Within DFT (r2SCAN), SnGeSTe in Cm is found to have a theoretical band gap of 0.5 eV.
Within hybrid DFT (HSE06), TaNb2Mo5 in I4/mmm (-1.5% (001) biaxial strain, out-of-plane dimension fixed) is found to have a theoretical band gap of 0.0 eV.
Within DD-r2SCANH+SOC, Sc3In2YN6 in Amm2 is found to have a theoretical band gap of 1.7 eV.
Ca4Zn2SbAsBi2 in Cm was studied in hybrid DFT (HSE06), where its theoretical band gap equals 0.7 eV.
Within HISS, Al3BP4 in R3m is found to have a theoretical band gap of 2.2 eV.
Ge5C in P3m1 was studied in vdW-DF2, where its theoretical band gap equals 0.0 eV.
Within mBEEF, ZrTi2Se6 in P-3m1 (uniaxial [1-100] strain of -1.2%) is found to have a theoretical band gap of 0.0 eV.
In the lab, MgSe (zincblende, F-43m) shows a band gap of 4.0 eV. Within hybrid DFT (HSE06), rock-salt MgSe is found to have a theoretical band gap of 2.7 eV.
Ti4GaSn in P-6m2 (-3% biaxial strain in the (11-20) plane) was studied in hybrid DFT (HSE06), where its theoretical band gap equals 0.0 eV.
RbInO2 in R3m was studied in LDA (VWN), where its theoretical band gap equals 2.1 eV.
Within r2SCAN+rVV10, Ca2Pd2Ag in Immm is found to have a theoretical band gap of 0.0 eV.
Within WC, NbAuLi in Cmme (at p = 3 GPa) is found to have a theoretical band gap of 0.0 eV.
GeCO2Cl in C2/m (lattice parameters set to PbCO2Cl values) was studied in hybrid DFT (HSE06), where its theoretical band gap equals 3.4 eV.
CsRb2Au3Sb2 in R-3m (lattice parameters set to CsRb2Au3As2 values) was studied in evGW0@r2SCAN, where its theoretical band gap equals 1.5 eV.
Zr2TaB6 in P6/mmm was studied in DFT (LDA), where its theoretical band gap equals 0.0 eV.
When unstrained Pt (Fm-3m) is measured, the band gap is 0 eV (a metal, no gap). Pt in Fm-3m (uniaxial [001] strain of +1%) was studied in hybrid DFT (HSE06), where its theoretical band gap equals 0.0 eV.
Ca2AlSi in Amm2 (lattice parameters set to Ca2GaSi values) was studied in DFT-PBEsol, where its theoretical band gap equals 0.0 eV.
As measured, SrGa2S4 (orthorhombic, Fddd) has a band gap of 4.4 eV. Within rev-vdW-DF2, SrGa2S4 in I422 is found to have a theoretical band gap of 2.5 eV.
Experimentally, CdSe (wurtzite, P63mc) has a band gap of 1.73 eV. CdSe in R3m was studied in DFT-PBEsol, where its theoretical band gap equals 0.5 eV.
Sn3STe4Se in P1 was studied in HSE06+D3(BJ), where its theoretical band gap equals 0.0 eV.
Within hybrid DFT (HSE06), Mg3Zn2Se5 in I-4m2 is found to have a theoretical band gap of 3.0 eV.
ZnPt2In in Pmm2 (+1% biaxial strain in the (010) plane) was studied in DFT-PBEsol, where its theoretical band gap equals 0.0 eV.
In experiments on MgBr2 (P-3m1), the band gap is 8.2 eV. Within HSEsol, MgBr2 in R-3m is found to have a theoretical band gap of 5.5 eV.
Cs2AgRhCl6 in P-3m1 (biaxial ε_∥ = -2%, (10-10) plane) was studied in hybrid DFT (HSE06), where its theoretical band gap equals 2.4 eV.